Computed values

Sb2AsSe2 (space group C2/m) was studied in HSE06 hybrid DFT, where its calculated min. direct gap equals 0.56 eV. Within HSE06 hybrid DFT, nitratine (sodium nitrate) (space group #167) is found to have a calculated min. direct gap of 5.48 eV. Within HSE06 hybrid DFT, Li2Co3NbO8 (space group P4332) is found to have a calculated min. direct gap of 3.93 eV. Within HSE06 hybrid DFT, tetragonal InAsS₄ (space group #82) is found to have a calculated min. direct gap of 3.31 eV. Within HSE06 hybrid DFT, triclinic Ca₄ZrTi₃O₁₂ (space group #2) is found to have a calculated min. direct gap of 3.99 eV, a D_calc of 4.23 g/cm3 and an energy above the convex hull of competing phases of 14 meV per atom. Within HSE06 hybrid DFT, rhombohedral BaSr₄O₅ (space group #166) is found to have a calculated min. direct gap of 4.23 eV and a calculated band gap including spin-orbit coupling of 4.18 eV. As measured, InN (P63mc) has a band gap of 0.7 eV (300 K, direct). As measured, InN (phase not stated) has a band gap of 0.7 eV (typical value). Within HSE06 hybrid DFT, rock-salt indium nitride (space group #225) is found to have a calculated min. direct gap of 1.92 eV and a calculated band gap including spin-orbit coupling of 1.03 eV. tetragonal NaLiO (space group #129) was studied in HSE06 hybrid DFT, where its calculated min. direct gap equals 5.10 eV. Experiment gives CdZn3O4 (alloy, P63mc) a band gap of 2.46 eV (film, near-band-edge luminescence). Within HSE06 hybrid DFT, trigonal CdZn₃O₄ (space group #156) is found to have a calculated min. direct gap of 1.71 eV. trigonal Ba₃Sc₂WO₉ (space group #164) was studied in HSE06 hybrid DFT, where its calculated min. direct gap equals 3.96 eV. Within HSE06 hybrid DFT, CsCu2VSe4 (space group Ama2) is found to have a calculated min. direct gap of 1.97 eV. orthorhombic MgCdSe₂ (space group #33) was studied in HSE06 hybrid DFT, where its calculated min. direct gap equals 2.59 eV and its calculated band gap including spin-orbit coupling equals 2.46 eV. Within HSE06 hybrid DFT, Cu2ZnGeTe2S2 (space group C2) is found to have a calculated min. direct gap of 1.02 eV. Within HSE06 hybrid DFT, tetragonal Al₂SnSe (space group #122) is found to have a calculated min. direct gap of 1.63 eV and a calculated band gap including spin-orbit coupling of 1.53 eV. orthorhombic LaGaOSe₂ (space group #29) was studied in HSE06 hybrid DFT, where its calculated min. direct gap equals 2.50 eV. monoclinic InSbSe (space group #11) was studied in HSE06 hybrid DFT, where its calculated min. direct gap equals 1.62 eV and its calculated band gap including spin-orbit coupling equals 1.30 eV. Within r2SCAN+U, tetragonal ZnMn₂F₆ (space group #136) is found to have a calculated min. direct gap of 3.62 eV. ZnSn(BO3)2 (space group R-3) was studied in HSE06 hybrid DFT, where its calculated min. direct gap equals 5.54 eV and its calculated band gap including spin-orbit coupling equals 5.14 eV. Within HSE06 hybrid DFT, orthorhombic AgZnGaTe₃ (space group #20) is found to have a calculated min. direct gap of 1.39 eV and a calculated band gap including spin-orbit coupling of 1.13 eV. Within HSE06 hybrid DFT, Li2GeF6 (space group P42/mnm) is found to have a calculated min. direct gap of 8.86 eV and a calculated band gap including spin-orbit coupling of 8.86 eV. triclinic Ag₈Zn₃CoSc₄F₂₈ (space group #2) was studied in HSE06 hybrid DFT, where its calculated min. direct gap equals 3.19 eV. orthorhombic perovskite zinc metagermanate was studied in HSE06 hybrid DFT, where its calculated min. direct gap equals 3.97 eV and its calculated band gap including spin-orbit coupling equals 3.97 eV. Within HSE06 hybrid DFT, rhombohedral PbGe₂I₆ (space group #148) is found to have a calculated min. direct gap of 2.68 eV. Within HSEsol, α-Y₂TiO₅ is found to have a calculated min. direct gap of 5.40 eV, a calculated band gap including spin-orbit coupling of 5.27 eV, a D_calc of 4.88 g/cm3 and an energy above the convex hull of competing phases of -20 meV per atom.